DFT results

Compound, Symmetry, Case, Method, Remark, Result, expt.
rhombohedral Ga4Al3PAs6, R3m, P = 1.5 GPa, SCAN, -, theoretical smallest direct gap 1.202 eV, -
Cu5Pt3, P-6m2, -, EAM (force field), without LO-TO splitting, highest-frequency Γ mode without LO–TO splitting 290 cm⁻¹, -
TaPO, P21/c, -, DFT-LDA, doubtful: it includes the strain energy of another functional's geometry, formation energy from the elements -1.64 eV atom⁻¹, -
tetragonal Fe8Co7Pd, P4/mmm, -, EAM (force field), -, frequency of the lowest Γ-point optical mode (negative values denote imaginary frequencies) 53.93 cm⁻¹, -
Zn2ZrTiO6, C2/m, -, HSEsol, -, theoretical smallest direct gap 4.097 eV, -
cubic BaTiO3, Pm-3m, ε_biax = -1.6% in the (001) plane, rigid-ion Morse (force field), -, energy relative to the unstrained structure 4.502 meV per atom; average of the two in-plane principal stresses (tension taken as positive) -3.601 GPa, -
monoclinic YSc2In2N5, Cm, ε_biax = -3% in the (001) plane, DFT (PBE), -, average of the two in-plane principal stresses (tension taken as positive) -11.39 GPa, -
orthorhombic InAlSbAs, Pmm2, -, DFT (r2SCAN), without LO-TO splitting, highest-frequency Γ mode without LO–TO splitting 329 cm⁻¹, -
orthorhombic FeCoPt, Imm2, uniaxially strained by +1% along [010], CHGNet 0.3.0 (machine-learned potential), doubtful: it relaxed to a cell whose proportions differ from the given one's by over 8%, "energy relative to the unstrained structure 0.120 meV per atom; uniaxial stress (+ tensile, − compressive) 0.217 GPa", -
orthorhombic GeSiO4, Cmmm, -, hybrid DFT (HSE06), doubtful: it includes the strain energy of another functional's geometry, energy per atom referenced to the P-421m atomic arrangement 4.608 meV per atom, -
orthorhombic SiHfS4, Cmmm, -, DFT-LDA, -, "near-Fermi-level density of states (DOS, window half-width ≈ 0.2 eV) 0.136 states/eV per atom", -
willemite-II Si3N4, I-43d, -, DFT (r2SCAN), -, mean electronic dielectric constant ε∞ 4.414, Si3N4 (P63/m): electronic permittivity = 4